vdW-DF-cx run on AgSi₄ (silver silicide) in #69, (1 0 0) surface, 7.4-Å-thick slab finished: workfunction = 4.35 eV
DFT (LDA) run on Li4Cd2SnPd in P4/mmm finished: density of states within about 0.4 eV of the Fermi energy = 0.287 states/eV per atom
DFT-PBE run on LiBeAs (lithium beryllium arsenide), slab model of the (100) surface, thickness: approx. 9 Å, indexing: ordered cell, substitution: In for outermost Li finished: density of states within about 0.2 eV of the Fermi energy = 0.173 states/eV per atom
DFT-PBE run on hexagonal LaCl₃ finished: calculated lowest direct band-gap energy E_dir = 3.972 eV; vs measured: optical gap = 6.53 eV (10 K, luminescence excitation spectrum)